Calculated properties

Crystal & Space group & System & Theory & Remark & Result & experiment \\
\hline
BaPbHf2O6 & Imm2 & N substituting for O (site 1 of 3), 1 in 18 & PBEsol & - & unit-cell edge length a 5.843 angstrom; lattice parameter b 8.342 angstrom; cell length c 5.901 angstrom; doped-site bond distance d_avg, averaged over the 2 nearest neighbours 2.116 angstrom; ΔV_atom/V_atom 0.705 % & - \\
Al & #213 & - & LDA & doubtful & DOS near E_F (about ±0.4 eV) 0.390 states/eV per atom & - \\
chalcopyrite InAgS2 & - & substitutional Al on the Ag site (Al_Ag), 1 in 8 & LDA & - & theoretical highest occupied to lowest unoccupied eigenvalue gap 0.000 eV & - \\
Mg3BN3 & P63/mmc & Cu substituting for B, 1 in 6 & PBEsol & - & total spin moment per cell 2 Bohr magnetons; max. atomic spin moment m_s 0.382 Bohr magnetons & - \\
Te3SeO8 & #6 & - & r2SCAN+D3(BJ) & - & atomic volume 14.9 Å3/atom & Te3SeO8 (P-1): volume 14.64 Å³/atom (diffraction) \\
Sn2Pt2S5Se3 & P3m1 & Al substituting for Pt (next to 6 S), 1 in 6 & r2SCAN & doubtful: it includes the strain energy of another functional's geometry & substitutional energy -1.31 eV & - \\
VNb2Si2 & #127 & (100) surface plane, 13.0 Å film & PBEsol & - & WF 4.29 eV & - \\
InAl2Sn3Ba6 & #8 & - & vdW-DF & - & DOS near E_F (about ±0.4 eV) 0.536 states/eV per atom & - \\
Al3Ti2 & #139 & - & r2SCAN & - & unit-cell edge length a 2.789 angstrom; cell length c 21.11 angstrom; D_calc 3.575 g/cm³; mean NN distance 2.789 angstrom; shortest interatomic distance d_min 2.789 angstrom & - \\
Ga3P2As & #146 & substitutional Sb on the As site (Sb_As) (site 1 of 2), 1 in 4 & DD-RSH-CAM & - & theoretical width of the largest electronic gap close to E_F 1.653 eV; theoretical highest occupied to lowest unoccupied eigenvalue gap 1.653 eV & - \\
SiC & - & substitutional P on the Si site (P_Si) in a sheet, 4.17% P & HISS & - & electron affinity (EA) 2.24 eV & - \\
Ni4ZrP2 & #136 & substitutional Hf on the Zr site (Hf_Zr), 1 in 4 & HSE06 & doubtful: the average over energy may be far from the value at the Fermi level itself, and can even change the other way & DOS near E_F (about ±0.4 eV) 0.478 states/eV per atom & - \\
Ga3RuSc3Ge2 & #157 & - & HISS & - & DOS near E_F (about ±0.4 eV) 0.170 states/eV per atom & - \\
AgPdCaSi2 & #119 & (100) surface plane, 4.2 Å film & rMS-RPBEl & doubtful & DOS near E_F (about ±0.2 eV) 0.400 states/eV per atom & - \\
ZnCo2Si & #65 & - & SevenNet-0 (machine-learned potential) & - & G_VRH 65.39 GPa; isotropic Young's modulus in the Voigt–Reuss–Hill (VRH) scheme 179.2 GPa; single-crystal elastic constant C11 310.6 GPa; single-crystal elastic constant C12 212.5 GPa; single-crystal elastic constant C13 210.4 GPa; single-crystal elastic constant C33 231.7 GPa & - \\
LaCu2GaGe & I4mm & Au substituting for Ga, 1 in 5 & r2SCAN+SOC & - & DOS near E_F (about ±0.4 eV) 0.396 states/eV per atom & - \\
Ru5GeSi4 & P4/mmm & - & AM05 & - & DOS near E_F (about ±0.2 eV) 0.103 states/eV per atom & - \\
Ag2Au2Sr & #139 & (100) surface plane, 8.3 Å film & PBEsol & doubtful & DOS near E_F (about ±0.2 eV) 0.451 states/eV per atom & - \\
ordered Ga0.5Al0.5As0.875Sb0.125 & #8 & substitutional In on the Al site (In_Al) (site 4 of 4), 1 in 8 & AM05 & doubtful: it includes the strain energy of another functional's geometry & substitutional energy 0.46 eV & - \\
AlCr3Nb2 & #166 & substitutional Sn on the Al site (Sn_Al), 1 in 4 & HSEsol & - & DOS near E_F (about ±0.4 eV) 0.419 states/eV per atom & - \\
Y2Pt5Si2 & P4/mmm & - & r2SCAN-L & - & DOS near E_F (about ±0.4 eV) 0.390 states/eV per atom & - \\
RbVN2 & Fd-3m & C substituting for N, 1 in 16 & r2SCAN & doubtful: the cell's symmetry or starting geometry may have kept it from a lower structure & unit-cell edge length a 8.268 angstrom; doped-site bond distance d_avg, averaged over the 2 nearest neighbours 1.852 angstrom; ΔV_atom/V_atom 0.978 % & - \\
211 MAX phase AlV2C & - & substitutional Cu on the Al site (Cu_Al), 25% Cu & HSE06 & - & DOS near E_F (about ±0.4 eV) 0.420 states/eV per atom & - \\
B2 PtAl & Pm-3m & (110) surface, 10.8 Å film & PBEsol & - & DOS near E_F (about ±0.2 eV) 0.365 states/eV per atom & - \\